orthorhombic Pb3ZrSn2O9 in Pmm2, orthorhombic, +1% biaxial strain in (001), no Poisson relaxation by HSE06@PBE -> computed VBM–CBM gap 2.93 eV
InGaAlSb3 in P3m1 by DFT (PBEsol) -> B_0 49 GPa
δ-WN in P-6m2, hexagonal, (11-20)-plane biaxial strain: -0.5% by DFT (PBE) (remark: without LO-TO splitting) -> highest Γ-point phonon frequency 472 1/cm
monoclinic TaMo5 in P2/m, monoclinic by BLYP -> computed VBM–CBM gap 0.00 eV
monoclinic PtPdTe4 in P2/m, monoclinic by rev-vdW-DF2 -> lattice parameter a 5.205 Å, lattice parameter b 4.072 Å, c lattice constant 7.056 Å, theoretical density 9.015 g/cm^3, avg. NN distance r_NN 2.714 Å, lattice angle β of the conventional cell 90.25 °
orthorhombic K2NaGaP2 in Ibam, orthorhombic, +1.5% [010] uniaxial strain by revPBE -> electron effective mass 0.19 m0
trigonal AuCu2I3 in P3m1, trigonal, +2.4% [11-20] uniaxial strain by DFT (PBEsol) -> computed VBM–CBM gap 0.49 eV
monoclinic Ta3NbCN3 in Cm, monoclinic, under an applied pressure of 6 GPa by DFT (r2SCAN) -> lattice parameter a 13.13 Å, lattice parameter b 3.167 Å, c lattice constant 5.469 Å, theoretical density 11.06 g/cm^3, avg. NN distance r_NN 1.997 Å, minimum distance from N to its nearest neighbors 1.978 Å
cubic NiFe2 in Fm-3m, cubic by PET-OMat-S (machine-learned potential) -> average volume per atom 13.5 Å³/atom
monoclinic MoRuPt4Si6 in Pm, monoclinic by DFT (PBEsol) -> N(E) within ~0.4 eV of E_F 0.287 states/eV per atom
hexagonal GaP, (0001)-plane biaxial strain: -0.75% by DFT (r2SCAN) -> lowest zone-centre optic mode frequency (negative when imaginary) 81.66 1/cm, average electronic part of the relative permittivity 9.150, directionally averaged long-wavelength refractive index 3.025; vs experiment: unstrained GaP (F-43m): electronic permittivity 9.1 (optical dielectric constant), refractive index 2.964 (at 10000 nm)
orthorhombic PbTiO3 in Amm2, orthorhombic by hybrid DFT (HSE06) -> computed VBM–CBM gap 3.29 eV
hexagonal Ti3V2Ge3 in P63/mcm, hexagonal, -0.8% [0001] uniaxial strain by DFT (r2SCAN) -> lattice parameter a 7.436 Å, c lattice constant 4.992 Å, theoretical density 6.438 g/cm^3, avg. NN distance r_NN 2.549 Å, minimum distance from V to its nearest neighbors 2.496 Å, longest V–neighbour distance in the first coordination sphere 2.605 Å
orthorhombic MnFe2Pt4Ni5 in Pmm2, orthorhombic, +1.5% [100] uniaxial strain by DFT (PBEsol) -> average volume per atom 12.5 Å³/atom
Sn2GeS5Se, two-dimensional crystal by DFT (PBE) -> hole effective mass m_h* harmonically averaged over directions 0.439 m0
delafossite CuAlO2 in R-3m, rhombohedral by DFT (PBE) -> theoretical density 4.957 g/cm^3, avg. NN distance r_NN 1.895 Å, lattice parameter a 2.882 Å, c lattice constant 17.12 Å, average of the 6 shortest interatomic distances from the Al site 1.925 Å; vs experiment: density 5.06 g/cm³ (delafossite), a = 2.857, c = 16.939 Å (delafossite)